First-principles data

hafnium zirconium tin arsenide (HfZrSn2As2) (I-4m2) by r2SCAN => density of states within about 0.4 eV of the Fermi level 0.411 states/eV per atom, energy relative to the P4mm order -1.271 meV/atom
La-Pd-Zn compound LaPdZn (Pnma), under uniaxial strain of -2% in the [001] direction by BEEF-vdW => density of states within about 0.4 eV of the Fermi level 0.706 states/eV per atom
HfNbSi2TaW (Cm) by SCAN+rVV10 => density of states within about 0.4 eV of the Fermi level 0.595 states/eV per atom
uranium vanadium carbide (UVC2) (Pnma), under uniaxial strain of +0.75% in the [001] direction by rMS-RPBEl => density of states within about 0.4 eV of the Fermi level 0.965 states/eV per atom
silver cadmium bismuth oxide (Ag3Cd2BiO6) (C2/m) by LDA => density of states within about 0.4 eV of the Fermi level 0.254 states/eV per atom
zirconium tungsten carbide (Zr3W3C5) (Cm) by r2SCAN => density of states within about 0.4 eV of the Fermi level 0.360 states/eV per atom
C6Mo2Si3V (P3m1), under uniaxial strain of +1% in the [1-100] direction by mBEEF => density of states within about 0.4 eV of the Fermi level 0.297 states/eV per atom, energy relative to the unstrained cell 0.985 meV/atom, uniaxial stress, positive in tension 2.905 GPa
AsPbSe (Pnna) by r2SCAN+rVV10 => density of states within about 0.4 eV of the Fermi level 0.375 states/eV per atom
Co-Pt-Ni-Al compound Co2Pt2Ni3Al7 (P4/mmm), +1% (001) biaxial strain by r2SCAN => density of states within about 0.4 eV of the Fermi level 0.452 states/eV per atom
Co5NiAl6 (Cmmm) by SOGGA11 => density of states within about 0.4 eV of the Fermi level 0.575 states/eV per atom
nickel platinum telluride (NiPtTe10) (C2/m), -1% (001) biaxial strain by HSE06 => density of states within about 0.4 eV of the Fermi level 0.291 states/eV per atom
Ca-La-Au-Ga compound CaLaAuGa (P42/mmc) by PBEsol => density of states within about 0.4 eV of the Fermi level 0.647 states/eV per atom
Ag3Ba3CaPd3Sr2 (C2), +2% (100) biaxial strain by PBEsol => density of states within about 0.4 eV of the Fermi level 0.513 states/eV per atom, energy relative to the unstrained cell 4.583 meV/atom, mean in-plane stress, positive in tension 1.199 GPa
OsP (Pnma) by optB88-vdW => density of states within about 0.4 eV of the Fermi level 0.627 states/eV per atom
Ta-Ru-Co compound Ta2RuCo (P4/mmm), at 12 GPa by PBEsol => density of states within about 0.4 eV of the Fermi level 0.916 states/eV per atom, largest spin moment on one atom 1.050 μB
neodymium rhodium germanide (NdRh6Ge4) (P-6m2), at 4 GPa by PBEsol => density of states within about 0.4 eV of the Fermi level 0.408 states/eV per atom
nickel cobalt silicide (NiCo3Si8) (Cmmm), -2.4% (001) biaxial strain by r2SCAN => density of states within about 0.4 eV of the Fermi level 0.252 states/eV per atom, energy relative to the unstrained cell 16.67 meV/atom, mean in-plane stress, positive in tension -9.384 GPa
Ti-Mo-Al-Co compound Ti3MoAlCo (Amm2) by r2SCAN => density of states within about 0.4 eV of the Fermi level 0.679 states/eV per atom, spin polarisation near the Fermi level 14.71 %, largest spin moment on one atom 1.576 μB
Al6BP6Sb (R3m) by TASK => density of states within about 0.4 eV of the Fermi level 0.071 states/eV per atom
lead hafnium niobium oxide (Pb2HfNbO6) (P4/mmm), P4/mmm chemical order, 33% hetero-pairs by LDA => density of states within about 0.4 eV of the Fermi level 0.333 states/eV per atom
Al4Ti3C6 (R-3m) by r2SCAN => density of states within about 0.4 eV of the Fermi level 0.153 states/eV per atom
zirconium molybdenum nitride (ZrMoN2) (P3m1) by PBEsol => density of states within about 0.4 eV of the Fermi level 0.542 states/eV per atom
Y2Ru2O7 (Fd-3m), -2% biaxial strain in the (001) plane by PBEsol => density of states within about 0.4 eV of the Fermi level 0.686 states/eV per atom, spin polarisation near the Fermi level -12.16 %, largest spin moment on one atom 0.268 μB [experiment: unstrained Y2Ru2O7 (cubic pyrochlore, Fd-3m): ordered moment 1.36 μB (for Ru, neutron powder diffraction)]
BiInSb2Te6 (C2), Imm2 chemical order, 67% hetero-pairs by LDA => density of states within about 0.4 eV of the Fermi level 0.448 states/eV per atom
Fe5CoGa2 (Pbam) by WC => density of states within about 0.4 eV of the Fermi level 0.696 states/eV per atom, spin polarisation near the Fermi level -62.78 %, largest spin moment on one atom 2.446 μB
Fe2Ni9Si (P4/mmm) by optB88-vdW => density of states within about 0.4 eV of the Fermi level 0.908 states/eV per atom, spin polarisation near the Fermi level -43.62 %, largest spin moment on one atom 2.820 μB
BiCoGaInLa (P1) by r2SCAN => density of states within about 0.4 eV of the Fermi level 0.343 states/eV per atom, energy relative to the Pmmm order 52.23 meV/atom
strontium ruthenium iron oxide (Sr3RuFe2O9) (P4/mmm) by vdW-DF-cx => density of states within about 0.4 eV of the Fermi level 0.412 states/eV per atom, spin polarisation near the Fermi level -14.48 %, largest spin moment on one atom 2.830 μB
zirconium nickel silicide (ZrNi2Si3) (I4/mmm) by optPBE-vdW => density of states within about 0.4 eV of the Fermi level 0.396 states/eV per atom
potassium nickel oxide (K3NiO2) (P42/mnm) by WC => density of states within about 0.4 eV of the Fermi level 0.469 states/eV per atom, spin polarisation near the Fermi level -98.68 %, largest spin moment on one atom 0.777 μB
Ta-Pd compound Ta7Pd6 (R-3m) by optB88-vdW => density of states within about 0.4 eV of the Fermi level 0.896 states/eV per atom
Fe-Co-Ni compound Fe5CoNi6 (Immm) by PBEsol => density of states within about 0.4 eV of the Fermi level 0.816 states/eV per atom, spin polarisation near the Fermi level -34.79 %, largest spin moment on one atom 2.660 μB